Simulation summary

* 3C-SiC in F-43m, substitutional phosphorus on the silicon site (P_{Si}), 1 out of 16: GGA-PBEsol energy of substitution 1.25 eV
* NbWS2Se2 in Cm: r2SCAN+D3(BJ)-ATM (remark: doubtful: it includes the strain energy of another functional's geometry) enthalpy of formation -0.95 eV/atom
* LiAgH2F4 in P2/m: HSE06@PBE theoretical electronic band gap 4.51 eV
* K₃B₂Ta₃O₁₂ in P-62m: GGA-PBEsol a 8.813 Å, unit cell dimension c 3.909 Å, density 5.518 g/cm³, mean nearest-neighbor separation 1.843 Å, average distance from K to its 17 nearest neighbors 3.077 Å [experimental value: a = 8.782, c = 3.899 Å (295 K), density = 5.61 g/cm³ (single crystal, measured density)]